Computed values

Within r²SCAN+D3(BJ), CsKAgF5 (Pmmm) (remark: doubtful: it includes the strain energy of another functional's geometry) is found to have a formation energy per atom of -2.13 eV per atom.
tetragonal CuLiNaPS4 (I-4) was studied in WC (remark: doubtful: it relaxed to a cell whose proportions differ from the given one's by over 8%), where its formation energy per atom equals -0.76 eV per atom.
Within RS-DDH, cubic PtHfSi (F-43m) (at 5 GPa) is found to have a calculated band gap of 1.63 eV.
MAX-phase Ti2CGe (+1% biaxial strain in the (10-10) plane) was studied in r2SCAN, where its bulk resistivity at room temperature equals 19.8 μΩ-cm. When unstrained Ti2CGe (211 MAX phase, P63/mmc) is measured, the resistivity is 30 μΩ cm (300 K).
tetragonal Ag2Ti (P4/nmm) was studied in PET-MAD-S 1.6 (machine-learned potential), where its lowest zone-centre optic mode frequency (negative when imaginary) equals 69.19 1/cm.
Within PET-OMat-S (machine-learned potential), monoclinic CoCuS2 (P2_1/m) is found to have a volume of 16.1 Å3/atom.
trigonal Zn6SeS5 (P31m) was studied in PBEsol, where its formation energy per atom equals -0.80 eV per atom.
Within r2SCAN, hexagonal VNaCl3 (P6_3/mmc) (remark: not the ground state) is found to have a calculated band gap of 1.16 eV.
Cr3Si-type SnMo3 was studied in LAK, where its electronic density of states near the Fermi level (within about 0.2 eV) equals 0.595 states/eV per atom.
Within PBEsol, monoclinic Hf2ZrCaO7 (C2) (+2% biaxial strain in the (001) plane, other dimensions held) is found to have a lowest zone-centre optic mode frequency (negative when imaginary) of 64.94 1/cm.
Within r2SCAN, TiNiPt5 (P4/mmm) is found to have a formation energy per atom of -0.36 eV per atom.
rock salt BaO (Fm-3m) (at 8 GPa) was studied in LDA, where its average high-frequency dielectric constant equals 4.370, its n∞ (orientational average) equals 2.090 and its double refraction (ne − no) equals 0.000. Experiment gives BaO (Fm-3m) at ambient pressure an electronic permittivity of 3.83. Experiment gives BaO (rock-salt, Fm-3m) at ambient pressure a refractive index of 1.98 (at 589 nm).
Within PBEsol+D3(BJ), rhombohedral ordered Ga0.2Al0.8P0.8As0.2 (R3m) is found to have an electron band mass of 0.33 m0.
Within PBEsol, orthorhombic ordered Ga0.2Al0.8As0.8Sb0.2 (Imm2) is found to have a bulk modulus B0 of 67 GPa.
Within optB88-vdW, monoclinic Ga4In2N4SbAs (C2) is found to have an electronic density of states near the Fermi level (within about 0.4 eV) of 0.220 states/eV per atom.
tetragonal SnCuPd2 (I4/mmm) was studied in r2SCAN, where its formation energy per atom equals -0.39 eV per atom.
Within PBEsol, tetragonal Nb2Si (I4/mcm) is found to have a bulk resistivity at room temperature of 40.4 μΩ-cm.
tetragonal CdCuAgGeS4 (I-4) was studied in r2SCAN, where its mh* (harmonic average over directions) equals 0.372 m0.
cubic RhPdFeGe (F-43m) was studied in r2SCAN, where its volume equals 13.9 Å3/atom.
Within r2SCAN, cubic antiperovskite InMn3N is found to have a formation energy per atom of -0.29 eV per atom.
orthorhombic ordered Ga0.8Al0.2As (Imm2) was studied in PBEsol, where its mh* (harmonic average over directions) equals 0.104 m0, its arithmetic mean of the Voigt and Reuss shear moduli equals 42.38 GPa, its Hill Young's modulus EH equals 105.8 GPa, its Poisson's ratio (Hill) equals 0.248 and its empirical Vickers hardness estimate equals 6.400 GPa.
rhombohedral Al7P2Sb5 (R3m) was studied in HISS+SOC, where its calculated direct gap Eg,dir equals 0.989 eV.
CsRbSbF5 (Amm2) (-0.8% biaxial strain in the (100) plane) was studied in r2SCAN, where its strain energy Es equals 0.245 meV atom⁻¹ and its avg. in-plane stress (+ = tension) equals -0.245 GPa.
Within r²SCAN+SOC, hexagonal NbTa2N3 (P6_3/mmc) is found to have an electronic density of states near the Fermi level (within about 0.4 eV) of 0.250 states/eV per atom.